formula & symmetry & case & method & remark & calculated minimum vertical band gap [eV] & experiment \\
\hline
Zn3S2Se & C222, no. 21 & +2.4% [010] uniaxial strain & PBE+D4 & - & 0.898 & - \\
KScSn2O6 & Amm2, no. 38 & at the lattice parameters of KScTi2O6 & r²SCAN & - & 4.349 & - \\
tetragonal PbTiO3 & P4mm, no. 99 & - & PBE0 & - & 4.259 & - \\
rhombohedral BiAlO3 & R3c, no. 161 & sheared by +5.4% between the [0001] and [1-100] axes & HSE06@PBE & - & 3.953 & - \\
ordered Mo0.75W0.25S1.25Se0.75 & P3m1, no. 156 & +1.6% (0001) biaxial strain & PBE+D3(BJ) & - & 1.219 & - \\
Cs2CaSnBr6 & P4/mmm & at 0.5 GPa & rev-vdW-DF2 & - & 1.203 & - \\
scheelite HfGeO4 & - & - & HSE06@PBE & - & 5.940 & - \\
CsCl-type TlI & Pm-3m, no. 221 & - & B3LYP & - & 3.232 & TlI (Cmcm): band gap = 2.79 eV \\
LiZnNbO4 & P4122 & - & PW91 & - & 3.089 & - \\
ordered Al0.5Ga0.5VSe4 & C2, no. 5 & -1.5% (001) biaxial strain & PBEsol & doubtful: the gap is so narrow that the bands may be crossed or inverted & 0.095 & - \\
Na2BaMgPNO8 & P3, no. 143 & +2.4% [11-20] uniaxial strain & PBE0@PBE & - & 7.267 & - \\
Cd2BeS3 & P3m1, no. 156 & - & PBE0@PBE & - & 3.301 & - \\
LiBiCl6 & R-3 & +2% uniaxial strain along [0001], other dimensions held & PBE & - & 0.722 & - \\
Sn3PO4F3 & R3, no. 146 & - & HSE06@PBE & - & 5.022 & optical gap = 4.31 eV (at room temperature, by diffuse reflectance, on a powder) \\
ordered Mg0.5Cd0.5Si0.5Ge0.5O3 & R3, no. 146 & +0.75% (0001) biaxial strain & HSE06@PBE & - & 4.391 & - \\
HfGe4SiN8 & C2/m, no. 12 & -0.75% [001] uniaxial strain & HSE06@PBE & - & 2.258 & - \\
ordered Ge0.375Si0.625 & Cm, no. 8 & under 2 GPa pressure & mBJ & - & 1.131 & - \\
LiBSe2 & P3m1, no. 156 & - & WC & doubtful: the gap is so narrow that the bands may be crossed or inverted & 0.071 & - \\
HfGeSi2O8 & Pm, no. 6 & - & GW (G₀W₀@PBE) & - & 4.024 & - \\
ordered BaZr0.5Ti0.5O3 & P4/mmm, no. 123 & sheared by +3.6% between the [100] and [001] axes & HSE03 & - & 3.128 & - \\
W2MoS3Se3 & - & two-dimensional crystal, biaxial strain ε_∥ = +2% & GFN1-xTB (tight binding) & - & 1.589 & - \\
B2 CsCl & - & under 0.5 GPa pressure & GW (G₀W₀@LDA) & - & 7.924 & CsCl (CsCl type, Pm-3m) at ambient pressure: band gap = 8.3 eV (mostly low-temperature values) \\
CuAu-I ordered InGaAs2 & P-4m2 & - & HSE06 & - & 0.390 & Ga0.5In0.5As (alloy, F-43m): band gap = 0.75 eV \\
Nb2O5 & Pmm2, no. 25 & -0.8% (010) biaxial strain & PBEsol & - & 2.098 & unstrained Nb2O5 (orthorhombic, Pbam): band gap = 3.5 eV \\
AlF3 & Pm-3m, no. 221 & -3% (001) biaxial strain & HSE06 & - & 11.06 & unstrained AlF3 (R-3c): band gap = 11.0 eV (approximate value) \\
B20 RuGe & - & - & HSE06@PBE & doubtful: the step to a band edge, which was taken from another method's bands, may not hold here & 0.307 & band gap = 0.15 eV (B20 cubic, ceramic, electrical resistivity) \\
LaLuAl2O6 & P-3m1 & - & PBE0@PBE & - & 6.224 & - \\
Cs2TeI6 & Fm-3m, no. 225 & - & PBEsol & - & 1.526 & - \\
ordered KTa0.5Nb0.5O3 & Amm2, no. 38 & +0.75% (001) biaxial strain & HSE06 & - & 3.130 & - \\
rock-salt InN & - & - & revPBE & doubtful: the gap is so narrow that the bands may be crossed or inverted & 0.882 & InN (wurtzite, P63mc): band gap = 0.69 eV (298 K) \\
ordered Hf0.5Zr0.5SiO4 & I-4, no. 82 & - & HSE06 & - & 6.380 & - \\
SeS2 & C2, no. 5 & -1% (010) biaxial strain & LDA & - & 1.184 & - \\